At the DFT (LDA) level, the (112̄0) face of Hg₂AsI (R3m) (6.7 Å thick) shows a surface energy of 0.19 J/m².
At the GFN1-xTB (tight binding) level, Ga substituting for Si (site 3 of 5) in Si5C2Ge3 (Cm) (1 in 15) shows a density of states within about 0.4 eV of the Fermi level of 0.122 states/eV per atom.
At the DFT-PBEsol level, the (110) face of chromium (Im3̄m) (10.0 Å thick) (remark: doubtful) shows a density of states within about 0.2 eV of the Fermi level of 0.965 states/eV per atom.
At the DFT-PBE level, MgZnO₂ (Pm) shows a lattice constant a of 5.259 Å, a lattice constant b of 3.040 Å and a lattice constant c of 7.426 Å.
At the hybrid DFT (HSE06) level, ilmenite-type nickel titanate (remark: not the ground state) shows a calculated widest gap near the Fermi level of 3.924 eV, a calculated gap between filled and empty levels of 3.924 eV and a largest spin moment on one atom of 1.690 μB. When it is measured, the ordered moment is 2.25 μB (powder, for Ni, neutron diffraction).
At the DFT (LDA) level, a (100)-oriented slab of ThCo₂As₂ (around 8 Å in thickness, indices relative to the ordered structure's axes) shows a net moment of 0.07 μB per atom.
According to PBE+D3(BJ), a two-dimensional (2D) nanosheet of WMoS₂Se₂ (Cm) (1-layer-thick film) has a hole mass (harmonic mean over directions) of 0.545 m_e.
According to DFT-PBEsol, silicon-site indium (site 3 of 4) in GeSi₂N₄ (Pm) (1 in every 8 substituted) has a calculated widest gap near the Fermi level of 2.881 eV and a calculated gap between filled and empty levels of 0.000 eV.
According to DFT (r2SCAN), A15 niobium-tin has a volume of 18.6 Å³ per atom. Measurements on it find a volume of 18.64 Å³/atom (diffraction).
According to DFT (r2SCAN), Zr₂Se₃Te (Cm) has a calculated band gap of 0.00 eV.
According to hybrid DFT (HSE06), a two-dimensional (2D) nanosheet of WSSe (R3m) (number of layers: 2) (remark: doubtful) has an electron affinity of 4.41 eV.
According to DFT-PBE, the (100) face of Mg₅S₃Te₂ (I4̄m2) (4.3 Å thick) has a surface energy of 0.34 J/m².